Computed values

* CaC2-type yttrium dicarbide: LDA atomic volume 13.0 Å3/atom; vs experiment: volume 13.95 Å³/atom (diffraction)
* CaBi2HfO6 in R3, at 8 GPa: HSE06 atomic volume 13.8 Å3/atom
* Sb3Se4 in No. 176: SG4 atomic volume 26.2 Å3/atom
* HfMo2Se8 (hafnium molybdenum selenide) in No. 164: r2SCAN+D3(BJ) atomic volume 28.3 Å3/atom
* CuNSTi in No. 166, P = 8 GPa: GGA-PBEsol atomic volume 11.9 Å3/atom
* Hf3ZrIn2C2 in P-3m1, P-3m1 order with 17% unlike pairs: GGA-PBEsol atomic volume 17.4 Å3/atom
* C10H4O2S4 in No. 2: rVV10 atomic volume 12.7 Å3/atom; vs experiment: volume 12.97 Å³/atom (173 K, diffraction)
* C18H10I2N2 in No. 14: HSE06+D3 atomic volume 11.8 Å3/atom
* Pd2CuIn in P4/mmm, +1% biaxial strain in the (110) plane: GGA-PBEsol atomic volume 15.1 Å3/atom
* Cd3MgSe3Te in No. 38: HSE06 atomic volume 29.8 Å3/atom
* MgCdHg2Se4 (magnesium cadmium mercury selenide) in No. 156: GGA-PBEsol atomic volume 28.1 Å3/atom
* BaCaGeS4 in No. 11, under uniaxial strain of -2% in the [100] direction: r²SCAN atomic volume 25.4 Å3/atom
* C7H9NO6S in No. 2, P = 0.5 GPa: r2SCAN+D3(BJ) atomic volume 9.0 Å3/atom; vs experiment: C7H9NO6S (P-1) at ambient pressure: volume 9.66 Å³/atom (293 K, diffraction)
* Y-Pt-In compound Y2Pt2In in No. 127: r²SCAN atomic volume 22.0 Å3/atom
* CH2ClI in No. 33, (001) in-plane biaxial strain of -1%: r2SCAN+D3(BJ) atomic volume 19.6 Å3/atom; vs experiment: unstrained CH2ClI (Pna21): volume 20.71 Å³/atom (180 K, diffraction)
* Ge4MoTaV4Zr2 in No. 107: GGA-PBEsol atomic volume 15.4 Å3/atom
* Al3Ga3N2P4 in No. 156: GGA-PBEsol atomic volume 16.8 Å3/atom
* InAlSe2 in P4/mmm: optPBE-vdW atomic volume 24.0 Å3/atom
* Ti-Rh compound TiRh7 in No. 225, (110) in-plane biaxial strain of +1%: GFN1-xTB (tight binding) atomic volume 14.4 Å3/atom
* O7SW4 in No. 146: GGA-PBEsol atomic volume 10.7 Å3/atom
* Pt-Ni-In compound PtNi2In in No. 119: MACE-MPA-0 (machine-learned potential) atomic volume 14.3 Å3/atom
* BaZnInGa2 in Imm2: GGA-PBEsol atomic volume 23.0 Å3/atom
* Cr-Pd-Ag compound CrPd2Ag in No. 123, P = 8 GPa: PET-OMat-S (machine-learned potential) atomic volume 14.7 Å3/atom
* Ti-Ni compound Ti2Ni3 in No. 63: r²SCAN atomic volume 12.6 Å3/atom